Computed values

Crystal & Space group & System & Functional & Result & experiment \\
\hline
Rb2H2TeSe & Pm & - & DD-RSH-CAM with spin-orbit coupling & offset of the lowest direct gap above the band gap calculated with DD-RSH-CAM 0.00 eV & - \\
Cs$_{2}$PtH$_{6}$ & Fm-3m & - & the Bethe-Salpeter equation (on r2SCAN's bands) & Bethe-Salpeter binding energy E$_{b}$ of the first singlet exciton 1.302 eV; first bright exciton energy above S$_{1}$ 406 meV; first bright exciton's total oscillator strength 4.81 per nm³; singlet–triplet exchange splitting of the lowest exciton 690.6 meV & - \\
Pd2PtAg & Cmmm & - & isotropic Eliashberg theory in PBEsol & isotropic Eliashberg T$_{c}$ 0.0 K & - \\
Y$_{4}$SiSb$_{2}$Br & I4/mmm & - & DFT-r2SCAN & magnetic moment per atom 0.0 Bohr magnetons per atom & - \\
KAs$_{4}$O$_{6}$(N$_{3}$) & P6/mmm & - & r2SCAN+rVV10 & magnetic moment per atom 0.0 Bohr magnetons per atom & - \\
Tl2IBr & R-3m & - & r2SCAN+rVV10 & crystal density 6.58 g/cm3; decomposition energy (negative if stable) 28 meV/atom; atomisation energy per atom 2.72 eV atom⁻¹ & - \\
Ca4Ga2As2S3 & R-3m & - & DFT-PBEsol & ΔE$_{f}$ -1.5 eV atom⁻¹ & - \\
BiCdO$_{2}$Br & Cmcm & - & DFT-HSE06 & magnetic moment per atom 0.0 Bohr magnetons per atom & - \\
SrSeO$_{3}$ & Pnma & - & r2SCAN+rVV10 & crystal density 4.76 g/cm3; decomposition energy (negative if stable) -134 meV/atom; atomisation energy per atom 4.75 eV atom⁻¹ & - \\
CaTaN$_{2}$ & R-3m & - & r2SCAN with the coupling to phonons & electronic specific heat coefficient γ calculated with r2SCAN 6.42 mJ/(mol K²) & - \\
LuMgAl & P-62m & - & DFT-r2SCAN & hyperbolic bandwidth 0.00 eV; chroma 3; L* value 85; CIE a* -1; b* 3; minimum plasma energy over polarizations 2.23 eV & - \\
Ta$_{4}$NiGe & I422 & - & DFT-r2SCAN & magnetic moment per atom 0.0 Bohr magnetons per atom & - \\
SnGe2Te3 & P3m1 & - & rev-vdW-DF2 & magnetic moment per atom 0.0 Bohr magnetons per atom & - \\
KGaSe$_{2}$ & C2/c & - & r2SCAN+rVV10 & crystal density 3.81 g/cm3; decomposition energy (negative if stable) 48 meV/atom; atomisation energy per atom 3.42 eV atom⁻¹ & - \\
Sr$_{4}$C$_{13}$P$_{2}$ & P-3 & - & r2SCAN+rVV10 & magnetic moment per atom 0.0 Bohr magnetons per atom & - \\
Li2Tl2SiO4 & P21 & - & DFT-r2SCAN & crystal density 6.03 g/cm3; decomposition energy (negative if stable) 33 meV/atom; atomisation energy per atom 4.61 eV atom⁻¹ & - \\
Fe$_{2}$RhGe & F-43m & - & r2SCAN, from the Fermi surface & ⟨ħω_p⟩ 5.40 eV & - \\
2H-WS$_{2}$ & - & carriers: holes & a calculation of masses (PBEsol's bands fitted to HSE06's, with spin-orbit coupling) & assured p-type complexity factor at the HSE06 level 1; smallest HSE06 direct gap between the top two valence bands near the band edge 0.69 eV & - \\
Ba$_{2}$Pt$_{3}$Ag & P6$_{3}$/mmc & - & a learned potential, which relaxed it where DFT didn't & MLIP equilibrium volume V$_{0}$ 21.43 Å^3/atom; MLFF formation energy at the MLFF-optimized geometry -0.596 eV atom⁻¹; energy above the hull after geometry optimization with a machine-learning force field alone 37 meV/atom & - \\
RbAuS$_{2}$ & P4/mbm & - & r2SCAN+rVV10 & crystal density 5.56 g/cm3; decomposition energy (negative if stable) -30 meV/atom; atomisation energy per atom 3.40 eV atom⁻¹ & - \\
CaTlGa & P-6m2 & - & DFT-r2SCAN & crystal density 7.07 g/cm3; atomisation energy per atom 2.80 eV atom⁻¹; density of states at the Fermi level 0.125 per eV per atom & - \\
Sn$_{3}$SeS$_{2}$ & Pnma & - & DD-r2SCANH with spin-orbit coupling & calculated E$_{gap}$ 1.4 eV & - \\
LiTiRuGe & F-43m & - & DFT-r2SCAN & maximum local magnetic moment 0.42 Bohr magnetons; saturation magnetic polarisation J$_{s}$ 0.15 T; absolute DOS spin polarization at E$_{F}$ 24 %; E(lowest non-FM order) − E(FM) 14 meV per magnetic atom & - \\
LaPtSi & P-6m2 & - & r2SCAN+rVV10 & magnetic moment per atom 0.0 Bohr magnetons per atom & - \\
AgZn$_{2}$InSe$_{4}$ & I-42m & - & DFT-r2SCAN & Fröhlich polaron coupling constant α$_{e}$ of conduction-band electrons 0.29; Fröhlich polaron binding energy for electrons 7.9 meV; Fröhlich α$_{h}$ 0.70; hole Fröhlich polaron binding energy E$_{pol}$ 19.0 meV; mean LO-phonon energy E$_{LO}$ 27 meV; clamped-ion dielectric constant ε$_{∞}$ for polaron modeling 7.30 & - \\
LaPtH$_{3}$ & Cmcm & - & r2SCAN+rVV10 & transport spin polarization (negative if minority spins dominate) 0.0 %; rms Fermi velocity 5.28 10⁵ m/s; min. plasma freq. over all directions 2.42 eV; resistivity scaling figure of merit ρ$_{0}$ × λ 13.1 10⁻¹⁶ Ω m²; minimum ρλ over the transport axes 9.1 10⁻¹⁶ Ω m²; ρλ figure of merit along the least favorable axis 39.4 10⁻¹⁶ Ω m² & - \\
K$_{2}$PdBr$_{6}$ & I4/m & - & DFT-r2SCAN & optical dielectric constant 5.50 & - \\
Na$_{7}$InS$_{3}$ & P-3m1 & - & r2SCAN+rVV10 & magnetic moment per atom 0.0 Bohr magnetons per atom & - \\
ordered Ga$_{0.5}$Al$_{0.5}$PO$_{4}$ & C2 & - & DFT-r2SCAN & magnetic moment per atom 0.0 Bohr magnetons per atom & - \\
Pb2(BO3)F & P321 & - & r2SCAN+rVV10 & volume per atom 15 Å^3/atom & Pb2(BO3)F (P63/m): volume 15.75 Å³/atom (296 K, diffraction) \\
GaSe & R3m & - & DFT-HSE06 & ΔE$_{f}$ -0.7 eV atom⁻¹ & GaSe (P-6m2): formation enthalpy -0.824 eV/atom (298 K) \\
BeThN$_{2}$ & I-42d & - & DFT-r2SCAN & optical dielectric constant 9.17 & - \\